Computed values

With r2SCAN+D3(BJ)+SOC, we obtain for tetragonal Hf4Zr (I4/m) (using the Sc4Zr cell parameters) a density of states within about 0.2 eV of the Fermi level of 1.388 states/eV per atom.
With r2SCAN+SOC, we obtain for Co2Ir (P-6m2) (remark: not the ground state) a density of states within about 0.2 eV of the Fermi level of 0.874 states/eV per atom, a largest spin moment on one atom of 2.002 μB and a largest orbital moment on one atom, in size of 0.098 μB.
Calculations on orthorhombic Ba2CuGe6Ni (Amm2) (4 GPa) with r2SCAN+SOC yield a density of states within about 0.2 eV of the Fermi level of 0.311 states/eV per atom.
With MVS, we obtain for tetragonal CuGe2LaNi (I-4m2) a density of states within about 0.2 eV of the Fermi level of 0.443 states/eV per atom.
Calculations on hexagonal Te2Ti (P63mc) ((0001)-plane biaxial strain: +4.5%, cell clamped out of plane) with DFT-r2SCAN yield a density of states within about 0.2 eV of the Fermi level of 0.475 states/eV per atom.
Calculations on cubic CuInNiTi (F-43m) with DFT-HSE06 yield a density of states within about 0.2 eV of the Fermi level of 0.335 states/eV per atom and a mean Fermi velocity of 4.503 10⁵ m/s.
In the lab, SrCuSb (P63/mmc) shows a shear modulus of 35 GPa (polycrystal, 99% dense, 295 K, sing-around ultrasonics) and a Young's modulus of 85 GPa (polycrystal, 99% dense, 295 K, sing-around ultrasonics). With DFT (LDA), we obtain for SrCuSb (P-6m2) a density of states within about 0.2 eV of the Fermi level of 0.280 states/eV per atom, a mean Fermi velocity of 3.840 10⁵ m/s, a shear modulus (Hill average) of 36.61 GPa, a Young's modulus (Hill average) of 91.44 GPa, an elastic constant C11 of 135.3 GPa and an elastic constant C12 of 54.53 GPa.
As measured, CoPt (P4/mmm) has an ordered moment of 1.7 μB (for Co, on a powder). With HSEsol, we obtain for L10 CoPt (P4/mmm) (remark: doubtful: the cell isn't fully relaxed) a density of states within about 0.2 eV of the Fermi level of 0.221 states/eV per atom, a spin polarisation near the Fermi level of -26.96 % and a largest spin moment on one atom of 2.459 μB.
Calculations on WNi3 (I4/mmm) with r2SCAN+rVV10 yield a density of states within about 0.2 eV of the Fermi level of 0.638 states/eV per atom, a mean Fermi velocity of 3.283 10⁵ m/s, a Drude plasma energy (mean over directions) of 4.330 eV, a Drude plasma energy (in the basal plane) of 4.970 eV, a resistivity times mean free path, ρλ (mean over directions) of 9.850 10⁻¹⁶ Ω m² and a resistivity times mean free path, ρλ (in the basal plane) of 7.548 10⁻¹⁶ Ω m².
Calculations on orthorhombic Ge3Y (Cmcm) (uniaxially strained by -1% along [010]) with DFT-HSE06 yield a density of states within about 0.2 eV of the Fermi level of 0.261 states/eV per atom, an energy relative to the unstrained cell of 0.868 meV/atom and a uniaxial stress, positive in tension of -1.285 GPa.
With AM05, we obtain for cubic Cr6N2PdPt (Fm-3m) (under +6.75% shear between [001] and [110]) a density of states within about 0.2 eV of the Fermi level of 1.438 states/eV per atom and a largest spin moment on one atom of 0.000 μB.
Calculations on tetragonal CN2NbZr2 (I4mm) with optB88-vdW yield a density of states within about 0.2 eV of the Fermi level of 0.327 states/eV per atom.
Calculations on tetragonal As2CoLaRu (I-4m2) with HSE12+SOC yield a density of states within about 0.2 eV of the Fermi level of 0.227 states/eV per atom.
Calculations on tetragonal BiTiZr (I4/mmm) with DFT (LDA) yield a density of states within about 0.2 eV of the Fermi level of 1.188 states/eV per atom.
Calculations on orthorhombic AsCoTe (Pmn21) with DFT (LDA) yield a density of states within about 0.2 eV of the Fermi level of 0.285 states/eV per atom.
In experiments on BFe2 (I4/mcm), the ordered moment is 1.9 μB (tetragonal CuAl2-type, for Fe). With DFT-HSE06, we obtain for tetragonal BFe2 a density of states within about 0.2 eV of the Fermi level of 0.304 states/eV per atom, a spin polarisation near the Fermi level of -29.60 % and a largest spin moment on one atom of 2.973 μB.
Calculations on tetragonal HfTiZn2 (P4mm) with OFR2 yield a density of states within about 0.2 eV of the Fermi level of 0.765 states/eV per atom and a mean Fermi velocity of 3.045 10⁵ m/s.
Calculations on Mg4Zn2In (R-3m) with DFT-r2SCAN yield a density of states within about 0.2 eV of the Fermi level of 0.360 states/eV per atom.
Calculations on trigonal C3NbRu2W3 (P3m1) with r2SCAN-L yield a density of states within about 0.2 eV of the Fermi level of 0.645 states/eV per atom.
With DFT-r2SCAN, we obtain for Sc3Ni2Zn (P4/mmm) (-2.4% biaxial strain in the (100) plane) a density of states within about 0.2 eV of the Fermi level of 0.589 states/eV per atom, an energy relative to the unstrained cell of 10.08 meV/atom and a mean in-plane stress, positive in tension of -3.733 GPa.
Calculations on Pb3SiGe4 (R3m) (on the lattice of Sn3SiGe4) with DFT-HSE06 yield a density of states within about 0.2 eV of the Fermi level of 0.172 states/eV per atom.
Calculations on hexagonal GaNiTi (P-62m) (+1% biaxial strain parallel to (10-10)) with DFT (LDA) yield a density of states within about 0.2 eV of the Fermi level of 0.653 states/eV per atom.
Calculations on ScO (P63/mmc) with LAK yield a density of states within about 0.2 eV of the Fermi level of 0.335 states/eV per atom.
With DFT-PBEsol, we obtain for cubic AuCu4Hf (F-43m) (2 GPa) a density of states within about 0.2 eV of the Fermi level of 0.525 states/eV per atom.
With DFT-PBEsol, we obtain for tetragonal GeMg2SiSr2 (P4mm) (uniaxially strained by -0.75% along [110]) a density of states within about 0.2 eV of the Fermi level of 0.110 states/eV per atom, an energy relative to the unstrained cell of 0.378 meV/atom and a uniaxial stress, positive in tension of -0.622 GPa.
With HISS, we obtain for tetragonal AgCdTiZn (P4mm) (using the TiAgZnIn cell parameters) a density of states within about 0.2 eV of the Fermi level of 0.506 states/eV per atom and a mean Fermi velocity of 5.395 10⁵ m/s.
With HSE12, we obtain for SrAl4 (I4/mmm) (remark: doubtful) a density of states within about 0.2 eV of the Fermi level of 0.377 states/eV per atom.
With DFT-r2SCAN, we obtain for tetragonal BaCu2Pt2 (I4/mmm) a density of states within about 0.2 eV of the Fermi level of 0.373 states/eV per atom, a Drude plasma energy (mean over directions) of 3.843 eV, a Drude plasma energy (in the basal plane) of 3.123 eV, a Drude plasma energy (along c) of 4.979 eV, a resistivity times mean free path, ρλ (mean over directions) of 19.02 10⁻¹⁶ Ω m² and a resistivity times mean free path, ρλ (in the basal plane) of 31.82 10⁻¹⁶ Ω m².
With DFT-r2SCAN, we obtain for orthorhombic CdO6PtSn2 (Cmmm) (6 GPa) a density of states within about 0.2 eV of the Fermi level of 0.055 states/eV per atom.
With r2SCAN+D3(BJ)-ATM, we obtain for CrB-type YSi (Cmcm) (+1.6% uniaxial strain along [100], other dimensions held) a density of states within about 0.2 eV of the Fermi level of 0.475 states/eV per atom, a mean Fermi velocity of 4.789 10⁵ m/s, an energy relative to the unstrained cell of 2.971 meV/atom and a uniaxial stress, positive in tension of 2.743 GPa.
Calculations on rhombohedral Al2As3BiGa2 (R3m) with DFT-r2SCAN yield a density of states within about 0.2 eV of the Fermi level of 0.026 states/eV per atom.
Calculations on rhombohedral CGaTi2 (R3m) with LAK yield a density of states within about 0.2 eV of the Fermi level of 0.279 states/eV per atom and a mean Fermi velocity of 5.020 10⁵ m/s.